Simulation summary

According to HSE06, BaGePdSi2 (space group I4mm) has a volume of 20.4 Å³/atom.

At the HSE06 level, Pb3SSeTe3Zn2 (space group Cm) shows a calculated smallest direct gap of 1.521 eV.

At the LDA level, TiNbVBi (space group I4/mmm) (+0.5% biaxial strain in the (100) plane) shows a density of states within about 0.2 eV of the Fermi level of 0.811 states/eV per atom.

According to PBEsol, La3LuO6 (space group P3m1) has a lowest optical phonon at the zone centre (negative if imaginary) of 59.09 cm⁻¹, a mean electronic relative permittivity of 4.848, a long-wavelength refractive index (mean over directions) of 2.202 and a birefringence (extraordinary less ordinary index) of -0.023.

At the SevenNet-0 (machine-learned potential) level, Mn3NPt (space group P-4m2) (remark: doubtful) shows a shear modulus (Hill average) of 36.63 GPa, a Young's modulus (Hill average) of 101.6 GPa, a Poisson's ratio (Hill average) of 0.387, a longitudinal speed of sound in a polycrystal of 4.438 km/s, a transverse speed of sound in a polycrystal of 1.904 km/s and an elastic Debye temperature of 277.6 K.

At the r2SCAN level, HfWNb2C4 (space group Pmmm) shows a formation energy of -0.60 eV/atom.

At the r2SCAN level, V3Zr (space group Fm-3m) shows a density of 6.572 g/cm³, a mean distance to the nearest neighbour of 2.716 Å, a lattice constant a of 6.271 Å and a mean distance from the Zr site to its 8 nearest neighbours of 2.716 Å.

At the r2SCAN level, C5Si4Ti (space group Imm2) shows an electron effective mass of 0.39 m_e.

At the PBEsol level, FeNi2Cu (space group P4/mmm) (on the lattice of FePd2Cu) shows a density of states within about 0.2 eV of the Fermi level of 0.948 states/eV per atom, a mean Fermi velocity of 3.282 10⁵ m/s, a spin polarisation near the Fermi level of -60.74 % and a largest spin moment on one atom of 2.901 μB.

At the PBEsol level, CuInY2 (space group Fm-3m) (remark: without LO-TO splitting) shows a highest zone-center phonon of 154 cm-1.

According to B3PW91, BeCdSe2 (space group P-4m2) (+1% biaxial strain in the (001) plane) has a calculated smallest direct gap of 2.827 eV.

According to PBEsol, CuPdZn2 (space group P4/mmm) (remark: without LO-TO splitting) has a highest zone-center phonon of 204 cm-1.

At the PET-OMat-S (machine-learned potential) level, Ni2Ge (space group P63/mmc) (-1% biaxial strain in the (0001) plane) shows a lowest optical phonon at the zone centre (negative if imaginary) of 99.05 cm⁻¹.

At the HISS level, Cd2SeS (space group P3m1) (3 + 3 superlattice) shows a calculated band gap of 2.01 eV.

At the PBEsol level, Ca2MnO6Zr (space group Fm-3m) (in the Sr2ZrMnO6 lattice) shows a lowest optical phonon at the zone centre (negative if imaginary) of -192.1 cm⁻¹.

According to r2SCAN, HfV3S6 (space group R-3) has a formation energy of -1.12 eV/atom.

At the MACE-MPA-0 (machine-learned potential) level, Sr4PbSe5 (space group I4/m) shows a volume of 31.1 Å³/atom.

At the PET-OMAD-S (machine-learned potential) level, InZnZr2 (space group Pmmm) shows a volume of 19.5 Å³/atom.

At the PBEsol level, AlGa3In2P4Sb2 (space group Cm) shows a density of states within about 0.4 eV of the Fermi level of 0.073 states/eV per atom, a shear modulus (Hill average) of 32.85 GPa, a Young's modulus (Hill average) of 83.78 GPa, a highest zone-centre vibration of the computed cell of 413.4 cm⁻¹, an energy of mixing from InGa2P2Sb and InAl2P2Sb in the Cm structure of 11.04 meV/atom and a Poisson's ratio (Hill average) of 0.275.

At the r2SCAN level, Ge4HfNi2V (space group P4mm) shows a density of 8.966 g/cm³, a mean distance to the nearest neighbour of 2.512 Å, a lattice constant a of 3.686 Å, a lattice constant c of 8.690 Å and a mean distance from the V site to its 12 nearest neighbours of 2.748 Å.

According to r2SCAN, CaLaAgSe3 (space group P21/m) has a density of 5.523 g/cm³, a mean distance to the nearest neighbour of 2.809 Å, a lattice constant a of 8.476 Å, a lattice constant b of 4.141 Å, a lattice constant c of 9.220 Å and a β of the conventional cell of 103.3 °.

According to SevenNet-0 (machine-learned potential), YCa2SbO6 (space group R3) has a formation energy of -2.72 eV/atom.

According to optB88-vdW, AlLuS6Y2 (space group R3) has a calculated smallest direct gap of 2.408 eV.

According to LDA+U, AlBr4Cu (space group I-4) has a lowest optical phonon at the zone centre (negative if imaginary) of 51.31 cm⁻¹.

At the GFN1-xTB (tight binding) level, Ga3InP4 (space group P3m1) (under biaxial strain of -1.2% in the (10-10) plane) shows a volume of 22.8 Å³/atom.

According to r2SCAN, SrNi2Ge2 (space group I4/mmm) has a resistivity at 300 K of 42.8 μΩ cm.

At the PET-OMAD-S (machine-learned potential) level, GeHfSi3W (space group P4mm) shows a formation energy of -0.37 eV/atom.

At the HISS level, Ge4Hf3Sb4Zr (space group I4mm) (at 3 GPa) shows a volume of 20.0 Å³/atom.

According to HSE06, stannite Cu2HgGeS4 (space group I-42m) (-1% biaxial strain in the (110) plane) has a volume of 19.9 Å³/atom. Experiment gives unstrained Cu2HgGeS4 (I-42m) a volume of 19.84 Å³/atom (diffraction).

According to r2SCAN, BaS6Ta2 (space group P-31m) (remark: doubtful) has an electron effective mass of 0.92 m_e.

According to PBEsol, LiCu3 (space group Pm-3m) (+1.2% shear strain between [110] and [001]) has a density of states within about 0.2 eV of the Fermi level of 0.345 states/eV per atom, an energy relative to the unstrained cell of 0.323 meV/atom and a shear stress of 0.786 GPa.

At the HSE06 level, InGa2N3 (space group Imm2) (+1% biaxial strain in the (100) plane) shows a calculated smallest direct gap of 1.752 eV.